Compound & Space group & System & Functional & Remark & Result & measured \\
\hline
Ca2 Mg1 Mo1 O6 & P2_1/c & - & r2SCAN & - & heat of formation -2.89 eV/atom & - \\
K1 Pd6 Se2(001) & P4/mmm & - & r2SCAN & - & E_surf 0.33 J m⁻² & - \\
cubic barium tin oxide & - & - & QSGW & - & Eg^dir (QSGW) 4.63 eV & smallest direct gap 3.1 eV (cubic perovskite, single crystal, optical transmission) \\
B2 Mg1 O6 Sn1 & R-3 & - & HSE06 & - & calculated minimum direct band gap 6.00 eV; calculated density 4.51 g/cm³; decomposition energy ΔEd (compound minus competing phases) -6 meV per atom & - \\
Al2 Rh3 Zn1 & P4/mmm & - & r2SCAN & - & modulus of rigidity (G) 112 GPa; Young's modulus 285 GPa & - \\
Ni1 Sc3 Sn2 & Pnma & - & r2SCAN & - & atomic volume 21.2 Å³/atom & - \\
C2 O4 Ti9(10-11) & P-3c1 & - & r2SCAN & - & E_surf 2.12 J m⁻² & - \\
Ag3 Mg1 Sc4 & Pmmm & - & r2SCAN & - & total magnetic moment per atom 0.00 μ_B/atom & - \\
gallium(III) phosphide (GaP) & - & - & derived from a search for surface states (r²SCAN) & - & semi-local surface gap normalised to the bulk value, Eg,surf/Eg,bulk 71 % & - \\
Cu1 O2 Ti4 & Cmcm & - & r2SCAN & - & heat of formation -1.66 eV/atom & - \\
Ag3 O4 Sb1(210) & P-43n & - & r2SCAN & - & E_surf 0.50 J m⁻² & - \\
H1 O2 Tl1 & Pmn2_1 & - & a fit to the RPA's screening (on r²SCAN's bands) & - & range-separation parameter of the model dielectric function 1.32 Å⁻¹ & - \\
CaRu4Bi12 & Im-3 & - & r2SCAN & - & K0 79 GPa & - \\
Ga4 Ge1 Sb2 Te1(102) & I-42m & - & r²SCAN+rVV10 & - & E_vac − E_CBM (semilocal DFT) 4.15 eV; IE (semilocal DFT) 4.72 eV & - \\
Mn1 Ti3 & Immm & - & r2SCAN & - & total magnetic moment per atom 0.00 μ_B/atom & - \\
MgPd & P4/mmm & (110) surface & r2SCAN & - & WF 4.02 eV & - \\
O4 Sn1 Ti1 & P-42_1m & - & an optimally tuned hybrid (PBE-based) & - & tuned short-range exact-exchange mixing parameter 23.6 %; WF spread Ω for the orbital used to tune the hybrid 0.99 Å² & - \\
Ta54F & P4/mmm & no spin & r2SCAN & - & calculated density 16.52 g/cm³; cohesive energy 7.86 eV/atom; total DOS at the Fermi energy 1.113 per eV per atom & - \\
scandium vanadate (ScVO4) & Cmcm & (011) surface plane & r2SCAN & - & E_surf 0.79 J m⁻² & - \\
witherite (BaCO3) & Pnma & - & r²SCAN+rVV10 & - & heat of formation -2.50 eV/atom & formation enthalpy -1218.8 kJ/mol (298 K) \\
Hf4 N4 Zr1(001) & I4/m & - & r2SCAN & on (001), with the saddle 0.61 eV below the gas & Ea(H2O(g) dissociative adsorption, r2SCAN) 0.00 eV & - \\
YFe5B2 & Immm & - & r2SCAN & - & maximum local magnetic moment 2.36 μB; magnetisation μ0M 1.31 T; absolute spin polarisation at the Fermi level 6 %; ferromagnetic stabilization energy relative to the lowest competing magnetic order 131 meV per magnetic atom & - \\
Ag16 Al15 Bi1 S24 Se8 & P1 & - & r²SCANh & - & bandgap calculated with spin–orbit coupling (SOC) 2.27 eV; calculated density 4.34 g/cm³; decomposition energy ΔEd (compound minus competing phases) 25 meV per atom & - \\
Sr3La4O9 & Cc & - & r2SCAN & - & calculated density 6.13 g/cm³; decomposition energy ΔEd (compound minus competing phases) 38 meV per atom; cohesive energy 6.30 eV/atom & - \\
B6 Cd1 Hf1 O18 Sr6 & R-3 & - & r2SCAN & - & total magnetic moment per atom 0.00 μ_B/atom & - \\
Sc3Ag4Al4 & Immm & (011) surface & r2SCAN & - & E_surf 1.28 J m⁻² & - \\
Cl4 Sb1 Tl1 & P2_1/c & - & G0W0 with spin-orbit coupling & - & calculated bandgap 4.91 eV & - \\
Cu2MgSiS4 & Pmn21 & - & HSE06 & - & calculated bandgap 3.11 eV & band gap 3.2 eV (powder, UV/Vis/NIR diffuse reflectance) \\
NiAs-type zirconium monotelluride & - & - & r²SCAN+rVV10 & - & calculated density 7.62 g/cm³; decomposition energy ΔEd (compound minus competing phases) 81 meV per atom; cohesive energy 5.24 eV/atom; total DOS at the Fermi energy 0.36 per eV per atom & - \\
CaFe2SiC & Cmcm & (001) surface & r2SCAN & - & WF 3.21 eV & - \\
La1 O6 Tl3(111) & Ia-3 & - & r2SCAN & - & ionization potential (IP) 5.86 eV & - \\
Al16 O40 Os1 Ti7 & Fmm2 & - & r2SCAN & the magnetic order is undecided & maximum local magnetic moment 0.93 μB; magnetisation μ0M 0.04 T; ferromagnetic stabilization energy relative to the lowest competing magnetic order 0.0 meV per magnetic atom & - \\